First-principles data

| crystal | symmetry | case | experiment | method | remark | result |
|---|---|---|---|---|---|---|
| CdSnS₂ | P4mm | - | - | TPSS | doubtful | electronic DOS in a window of about ±0.2 eV centered on the Fermi energy 0.099 states/eV per atom |
| HfTi₂O₆ | I4/mmm | - | - | PBEsol | - | formation energy -3.1 eV/atom |
| InGa₄AlN₆ | P3m1 | - | - | GFN1-xTB (tight binding) | - | single-crystal elastic constant C44 36.94 GPa |
| Na₂TaNbO₆ | Pmm2 | - | - | PBEsol | - | mass per unit volume 5.630 g/cc; mean nearest-neighbour distance 2.054 Å; a 3.923 Å; unit cell dimension b 7.847 Å; cell parameter along the c axis 3.984 Å; minimum Nb–neighbor distance d_min 1.855 Å |
| Ag₃NbS₄ | P4̄3m | - | - | LDA | - | min. optical phonon freq. at Γ (imag. as negative) 52.51 cm^-1 |
| Al₂S₃ (aluminum sulfide) | Cc | - | Al2S3 (P61): band gap = 4.1 eV | GW (G0W0@PBE) | - | theoretical direct band gap 4.443 eV |
| zircon-type lutetium phosphate | I4₁/amd | 15 GPa | LuPO4 (I41/amd) at ambient pressure: optical gap = 8.6 eV (host exciton creation energy) | PBE+D3 | - | theoretical band gap 6.6 eV |
| ZnO (zinc oxide) | - | - | hole mass = 0.59 m_e (wurtzite, single value) | TPSS | - | directionally averaged hole effective mass (harmonic mean) 0.419 mₑ |
| NiCuZn₂ | Pmmm | -2.4% biaxial strain parallel to (010) | - | PBE | - | a 2.633 Å; unit cell dimension b 3.566 Å; cell parameter along the c axis 5.303 Å; mass per unit volume 8.437 g/cc; mean nearest-neighbour distance 2.573 Å; shortest Cu–neighbor distance in the first coordination shell 2.602 Å |
| TiC | Fm-3m | on the lattice of HfC | unstrained TiC (cubic, Fm-3m): shear modulus = 182 GPa (293 K, polycrystal average from single-crystal data); unstrained TiC (fcc, Fm-3m): Young's modulus = 470 GPa | AM05 | - | electronic DOS in a window of about ±0.2 eV centered on the Fermi energy 0.179 states/eV per atom; average v_F 5.247 10⁵ m/s; G_VRH 99.78 GPa; Hill-averaged Young's modulus 224.9 GPa; single-crystal elastic constant C11 186.6 GPa; single-crystal elastic constant C12 57.55 GPa |
| NaGa4 | I4/mmm | +1% uniaxial strain along [001], other dimensions held | - | AM05 | without LO-TO splitting | maximum zone-center phonon frequency (no LO-TO splitting) 238 cm^-1 |
| Al5P4As | Imm2 | -1% uniaxial strain along [100] | - | r²SCAN | - | directionally averaged hole effective mass (harmonic mean) 0.439 mₑ; strain energy 0.919 meV per atom; uniaxial stress (+ tensile, − compressive) -1.353 GPa |
| Hf₃S₅Te | - | sheet, in-plane ε_xx = ε_yy = +6% | - | r²SCAN | doubtful | E_vac − E_VBM 6.6 eV |
| TaSbO5 | Pm | -4.5% biaxial strain in the (001) plane, other dimensions held | - | PBEsol | - | mean nearest-neighbour distance 1.906 Å; shortest Ta–neighbor distance in the first coordination shell 1.901 Å; longest Ta–neighbour distance in the first coordination sphere 2.181 Å |
| Ni₃Al (trinickel aluminide) | Fm3̄m | 12 GPa | - | PBEsol | - | min. optical phonon freq. at Γ (imag. as negative) 218.4 cm^-1 |
| CaTi₂GeO₆ | Fm3̄m | 3 GPa | - | PBEsol | - | m_e* 0.55 mₑ |
| ZrPtS₄ | P2/m | -0.75% biaxial strain parallel to (100) | - | r²SCAN+D3(BJ) | - | a 5.810 Å; unit cell dimension b 3.587 Å; cell parameter along the c axis 5.874 Å; mass per unit volume 5.626 g/cc; mean nearest-neighbour distance 2.443 Å; shortest S–neighbor distance in the first coordination shell 2.413 Å |
| Ba2PbWO6 | I4/m | - | - | PBEsol | - | formation energy -2.4 eV/atom |
| MoAg | Cmmm | +1.2% biaxial strain parallel to (010) | - | PBEsol | - | theoretical band gap 0.0 eV |
| PtSi (platinum silicide) | Pm3̄m | - | - | PBE | - | bulk modulus B_0 184 GPa |
| Ge₂NPO | Cc | +2.4% biaxial strain parallel to (001) | - | PBEsol | - | m_e* 0.27 mₑ |
| Th₂N₂Se | I4/mmm | - | - | LDA | - | volume per atom 19 Å³/atom |
| KTiHf₂O₆ | Amm2 | - | - | PBEsol | - | volume per atom 14 Å³/atom |
| MgCoO₂ | Pmmm | same cell size and shape as CdCoO₂ | - | PBE | - | magnetic moment per atom 0.0 μ_B/atom |
| ZrTaGe2 | P4/mmm | - | - | r²SCAN+rVV10 | - | electronic DOS in a window of about ±0.2 eV centered on the Fermi energy 0.497 states/eV per atom; average v_F 4.902 10⁵ m/s |
| SrCaZrTiO₆ | F4̄3m | - | - | PBE | - | formation energy -3.1 eV/atom |
| Mg2TiSiO6 | R3 | - | - | LDA | - | directionally averaged hole effective mass (harmonic mean) 1.596 mₑ |
| Co (cobalt) | Im3̄m | - | saturation moment per atom = 1.41 μB (bcc) | LDA (VWN) | - | magnetic moment per atom 1.7 μ_B/atom |
| SnS (tin monosulfide) | P4/nmm | - | SnS (Pnma): volume = 24.31 Å³/atom (diffraction) | LDA | - | volume per atom 24 Å³/atom |
| Ta₂W₂Mo | Fmm2 | under uniaxial strain of -2.4% in the [001] direction | - | r²SCAN | - | electronic DOS in a window of about ±0.2 eV centered on the Fermi energy 0.535 states/eV per atom |
| wurtzite lithium fluoride | - | - | LiF (Fm-3m): highest zone-centre phonon = 305.2 cm⁻¹ | PET-OMat-S (machine-learned potential) | without LO-TO splitting | maximum zone-center phonon frequency (no LO-TO splitting) 524 cm^-1 |
| PtNi3Ge4 | P4/mmm | at 15 GPa | - | PBE | - | electronic DOS in a window of about ±0.2 eV centered on the Fermi energy 0.438 states/eV per atom |